crystal & symmetry & functional & remark & V/N [Å³/atom] & experiment \\
\hline
Ti₂SO & Imm2 & PBEsol & - & 12 & - \\
SnSi₃O₈ & C2 & SevenNet-0 (machine-learned potential) & - & 17 & - \\
zinc mercury sulfide (ZnHg₃S₄) & P4̄3m & MACE-MPA-0 (machine-learned potential) & - & 25 & - \\
Rb₆ClBr₅ & C2/m & r2SCAN & - & 34 & - \\
Ni-Ag-Al compound NiAgAl₃ & P3m1 & PBE & - & 16 & - \\
gold indium gallium antimonide (Au₃InGa₂Sb₂) & Pmm2 & PBE & - & 25 & - \\
Ge₃Si & P3m1 & MACE-MPA-0 (machine-learned potential) & - & 23 & - \\
Ir-Cu-Al compound IrCu₃Al₅ & Imm2 & PBEsol & - & 15 & - \\
Ru-Rh-Al compound Ru₃RhAl₄ & Im3̄m & PBEsol & - & 13 & - \\
calcium lead titanium oxide (CaPbTi₂O₆) & I4̄2m & PBE & - & 12 & - \\
GeSe₂ & Fdd2 & LDA & - & 27 & - \\
monoclinic ZrO2 & P21/c & rigid-ion Morse (force field) & - & 12 & volume = 11.70 Å³/atom (diffraction) \\
sodium vanadium bismuth oxide (Na₂VBiO₆) & R3 & PET-MAD-S 1.6 (machine-learned potential) & - & 13 & - \\
magnesium cadmium zinc oxide (MgCdZn₂O₄) & Amm2 & PBEsol & - & 13 & - \\
c-Si & - & PBE & - & 20 & volume = 20.02 Å³/atom (298 K, diffraction) \\
RbCd4P3 & C2/m & SevenNet-l3i5 (machine-learned potential) & - & 26 & - \\
zinc-blende GaN & F-43m & r2SCAN & - & 11 & GaN (P63mc): volume = 11.52 Å³/atom (diffraction) \\
BN & P6̄m2 & r²SCAN+rVV10 & - & 9 & BN (F-43m): volume = 5.91 Å³/atom (diffraction) \\
indium gallium telluride (InGa₅Te₆) & Cm & r²SCAN+D3(BJ) & - & 31 & - \\
magnesium cadmium zinc oxide (MgCdZnO₃) & P3m1 & MACE-MPA-0 (machine-learned potential) & - & 14 & - \\
TaZrCN & P4/mmm & PET-MAD-S 1.6 (machine-learned potential) & - & 12 & - \\
In2Al3GaN6 & Cm & SCAN & - & 12 & - \\
Se7S & Cm & rev-vdW-DF2 & - & 24 & - \\
W2Se3S & Cm & PBE+D3(BJ) & - & 19 & - \\
CdO & Fm-3m & r2SCAN & - & 13 & volume = 12.94 Å³/atom (diffraction) \\
BiSbTe₃ & C2/m & PET-OMAD-S+D3(BJ) (machine-learned potential) & - & 31 & - \\
indium aluminum gallium antimonide (In₂Al₅Ga₃Sb₁₀) & Pm & PET-OMat-S (machine-learned potential) & - & 31 & - \\
Ti₃Co₃Ge₂Si & P6̄ & MACE-MPA-0 (machine-learned potential) & - & 14 & - \\
Zn₂SeS & P2 & Stillinger-Weber (force field) & doubtful: it relaxed to a cell whose proportions differ from the given one's by over 8% & 20 & - \\
titanium vanadium silicide (TiVSi₄) & Amm2 & PET-OMat-S (machine-learned potential) & - & 14 & - \\
NaBiSeS & I4₁md & SevenNet-l3i5 (machine-learned potential) & - & 26 & - \\
strontium aluminum germanide (SrAlGe) & P6̄m2 & PBEsol & - & 25 & - \\